Simulation summary

With MACE-MPA-0 (machine-learned potential), we obtain for hcp Mg (P6₃/mmc) (-2.4% biaxial strain parallel to (11-20)) a mean atomic volume of 22 Å³ per atom. In the lab, unstrained Mg (P63/mmc) shows a volume of 23.79 Å³/atom (diffraction).
With HSE06, we obtain for MgH₄O₂Cl₂ (C2/m) (sheared by +3.38% between the [001] and [010] axes) a calculated bandgap of 6.8 eV.
With GGA-PBE, we obtain for the Mn-Fe-Pt-Co compound MnFePtCo₉ (P3m1) ((0001) in-plane biaxial strain of +2%, no out-of-plane cell relaxation) (remark: doubtful) a strain energy E_s of 11.91 meV atom⁻¹.
Calculations on Tl₂LiBiCl₆ (thallium lithium bismuth chloride) (P4/mmm) with GGA-PBEsol yield a wavenumber of the lowest-lying optical phonon at the Brillouin zone centre (negative if imaginary) of -25.39 cm⁻¹.
With GGA-PBEsol, we obtain for In2Ga3P2As3 (Imm2) (-4.5% uniaxial strain along [001]) a m_h* (harmonic average over directions) of 0.092 m_0, a strain energy E_s of 10.10 meV atom⁻¹ and a uniaxial normal stress (compression negative) of -2.826 GPa.
Calculations on In5AlP4As2 (P3m1) (-3% biaxial strain in the (0001) plane) with HSE06@PBE yield a calculated direct gap E_g,dir of 1.065 eV.
With GGA-PBE, we obtain for BaMn₂Sb₂ (barium manganese antimonide) (I4/mmm) (uniaxial [110] strain of +1.2%) (remark: not the ground state) a mean density of states in a window of roughly ±0.2 eV centred on E_F of 0.816 states/eV per atom, a spin polarization near the Fermi level of -41.03 % and a largest local magnetic moment (spin contribution) of 4.089 Bohr magnetons. As measured, unstrained BaMn2Sb2 (tetragonal ThCr2Si2-type, I4/mmm) has an ordered moment of 3.83 μB (single crystal, for Mn, 6 K, single-crystal neutron diffraction).
Calculations on anti-NiAs-type NbN (+0.5% biaxial strain parallel to (0001)) with GGA-PBE yield a mean density of states in a window of roughly ±0.2 eV centred on E_F of 0.205 states/eV per atom, a Fermi velocity averaged over the Fermi surface of 4.746 10⁵ m/s, a strain energy E_s of 1.191 meV atom⁻¹ and an average in-plane normal stress (+ tensile, − compressive) of 3.362 GPa.
With PBE+D3(BJ), we obtain for Ga₅Al₃Te₈ (gallium aluminum telluride) (P3m1) a crystallographic density D_x of 5.008 g/cm³, a mean nearest-neighbour distance of 2.573 Å, a unit-cell edge length a of 4.072 Å, a lattice constant c of 33.48 Å and a mean Te-site bond distance (CN = 3) of 2.679 Å.
Calculations on the Fe-Co-Ni compound Fe₅Co₂Ni₃ (P2/m) (uniaxial [010] strain of -1%) with GGA-PBEsol yield a unit-cell edge length a of 6.087 Å, a lattice parameter b of 2.457 Å, a lattice constant c of 7.453 Å, a crystallographic density D_x of 8.874 g/cm³, a mean nearest-neighbour distance of 2.457 Å and a shortest Co nearest-neighbour distance of 2.457 Å.
Calculations on D03 Cu₃Al (under 12 GPa) with GGA-PBEsol yield a mean density of states in a window of roughly ±0.2 eV centred on E_F of 0.257 states/eV per atom and a Fermi velocity averaged over the Fermi surface of 11.86 10⁵ m/s.
With GGA-PBEsol, we obtain for Mn₃RhN (manganese rhodium nitride) (Pm-3m) (remark: doubtful) a crystallographic density D_x of 9.174 g/cm³, a mean nearest-neighbour distance of 2.008 Å, a unit-cell edge length a of 3.708 Å and a mean Rh-site bond distance (CN = 12) of 2.622 Å.
With PBE+U, we obtain for Sc₂BiFeO₆ (scandium bismuth iron oxide) (Cm) (-2% biaxial strain parallel to (001)) a largest local magnetic moment (spin contribution) of 3.745 Bohr magnetons.
Calculations on Hf₂ZrSnS₈ (hafnium zirconium tin sulfide) (P2/m) with GGA-PBE (remark: doubtful: it includes the strain energy of another functional's geometry) yield a formation energy from the elements of -1.2 eV atom⁻¹.
With PBE+D3, we obtain for Ga₈As₅Sb₃ (Cm) (+1.5% uniaxial deformation along [001], cell otherwise fixed) a calculated bandgap of 0.0 eV.
Calculations on La₂ScAlO₆ (lanthanum scandium aluminum oxide) (P4/mmm) (in the unit cell of La₂LuAlO₆) with r²SCAN (remark: doubtful) yield a m_h* (harmonic average over directions) of 1.061 m_0.
With r²SCAN, we obtain for Zr6FeTe2 (P-62m) (+2.25% shear strain between [0001] and [11-20]) a mean density of states in a window of roughly ±0.2 eV centred on E_F of 0.792 states/eV per atom, a strain energy E_s of 2.661 meV atom⁻¹ and a shear stress τ of 1.758 GPa.
Calculations on LaCrGe₃ (lanthanum chromium germanide) (P6₃/mmc) with PET-OMat-S (machine-learned potential) yield a mean atomic volume of 19 Å³ per atom. Experiment gives LaCrGe3 (P63/mmc) a volume of 19.20 Å³/atom (295 K, diffraction).
With GGA-PBEsol, we obtain for Ni₄N (nickel nitride) (P-43m) a mean density of states in a window of roughly ±0.2 eV centred on E_F of 0.892 states/eV per atom.
With GGA-PBEsol, we obtain for Al₄PAs₂Sb (Pmm2) (remark: without LO-TO splitting) a highest Γ-point phonon frequency of 413 cm⁻¹.
Calculations on AgH₂AlCO₅ (Imma) with MACE-MPA-0 (machine-learned potential) yield a polycrystalline shear modulus in the Voigt-Reuss-Hill approximation of 17.84 GPa, a modulus of elasticity (Hill average) of 48.36 GPa, a ν_VRH of 0.355, a polycrystalline longitudinal elastic wave velocity v_l of 4.721 km s⁻¹, an aggregate shear-wave velocity V_S of 2.236 km s⁻¹ and an elastic-constant Debye temperature T_D of 340.4 K.
Calculations on K5RbS6 (Amm2) (-1.5% biaxial strain in the (100) plane) with PBE+D3 yield a calculated direct gap E_g,dir of 1.688 eV.
With GGA-PBE, we obtain for Nb₄C₃N (Pm-3m) a bulk modulus of 304 GPa.
With GGA-PBEsol, we obtain for the Pt-Fe compound Pt₃Fe (Pm-3m) (in the unit cell of Ni₃Fe) a mean density of states in a window of roughly ±0.2 eV centred on E_F of 1.101 states/eV per atom and a largest local magnetic moment (spin contribution) of 2.403 Bohr magnetons. Experimentally, unstrained Pt3Fe (Cu3Au type, Pm-3m) has an ordered moment of 3.3 μB (for Fe, atomically ordered, neutron diffraction).